With DFT (PBEsol), we obtain for Li2CdGeSe2Te2 [Aem2, #39] a calculated electronic band gap of 0.0 eV. With HSE12s+SOC, we obtain for NbPtGe [Pnma] a calculated electronic band gap of 0.0 eV. Experimentally, it has a band gap of 0 eV (metallic, no gap). Calculations on W2Ti2STe7 [P3m1, #156] with HSE06 hybrid DFT yield a calculated electronic band gap of 0.0 eV. With HSE06 hybrid DFT, we obtain for La2AsPO8 [I-4] (+2% uniaxial strain along [100]) a calculated electronic band gap of 6.4 eV. Calculations on TaNb3AsP3 [Cm, #8] (at 10 GPa) with DFT-LDA yield a calculated electronic band gap of 0.0 eV. With HSE06 hybrid DFT, we obtain for Ag3GeF7 [R3m, #160] ([11-20] axis strained by +3%, remaining dimensions unchanged) a calculated electronic band gap of 2.7 eV. With mBEEF, we obtain for TiNbN2 [P4/mmm, #123] (+1.6% (001) biaxial strain) a calculated electronic band gap of 0.0 eV. With DFT (PBEsol), we obtain for V7Ru [I4/mmm, #139] (ε_[001] = -3%, uniaxial) a calculated electronic band gap of 0.0 eV. Calculations on Cs6BiSbSe6 [R3m] (on the lattice of Cs6BiSbTe6) with DFT (PBEsol) yield a calculated electronic band gap of 1.7 eV. Calculations on Pt3ZrO [Pm-3m, #221] with HSE06 hybrid DFT yield a calculated electronic band gap of 0.0 eV. Calculations on In2PbZnCl6 [R-3, #148] with r²SCANh yield a calculated electronic band gap of 3.5 eV. Calculations on Co3Ag4Cu [P2/m, #10] (+1% (001) biaxial strain) with PBEsol+DMFT yield a calculated electronic band gap of 0.0 eV. Calculations on Nb2MoGe2Si4 [C2] (at 6 GPa) with rVV10 yield a calculated electronic band gap of 0.0 eV. Calculations on Na2InBiCl6 [R3, #146] (using the Na2InBiBr6 cell parameters) with DFT-LDA yield a calculated electronic band gap of 2.6 eV. With HSE06 hybrid DFT, we obtain for Zr3Rh2PdAlIn2 [Amm2, #38] a calculated electronic band gap of 0.0 eV. Calculations on SrSnTeO6 [P312, #149] with PBE0 yield a calculated electronic band gap of 5.4 eV.